According to PW91, ScGaAl2N4 (P-42m) (+3.6% biaxial strain in the (001) plane) has a volume per atom of 12 Å³ per atom.
According to r2SCAN meta-GGA, SiSn (#187) (+1.5% biaxial strain in the (0001) plane) has a volume per atom of 28 Å³ per atom.
At the MACE-MPA-0 (machine-learned potential) level, Ni3Sn-type La3Al (#194) shows a volume per atom of 31 Å³ per atom.
At the r2SCAN meta-GGA level, Cs2NaBiCl6 (#225) shows a volume per atom of 32 Å³ per atom. Experimentally, it has a volume of 31.87 Å³/atom (298 K, diffraction).
According to PET-OMAD-S (machine-learned potential), Al (#141) has a volume per atom of 19 Å³ per atom. Measurements on Al (Fm-3m) find a volume of 16.41 Å³/atom (diffraction).
According to DFT (PBEsol), nickeline (NiAs) (+2% biaxial strain in the (0001) plane) has a volume per atom of 14 Å³ per atom. As measured, unstrained NiAs (P63/mmc) has a volume of 14.07 Å³/atom (diffraction).
According to optB86b-vdW, tetragonal GeO2 (+3% biaxial strain in the (100) plane) has a volume per atom of 10 Å³ per atom. When unstrained GeO2 (P42/mnm) is measured, the volume is 9.20 Å³/atom (diffraction).
At the DFT (PBEsol) level, CaO (remark: doubtful) shows a volume per atom of 14 Å³ per atom. Experiment gives it a volume of 13.92 Å³/atom (300 K, diffraction).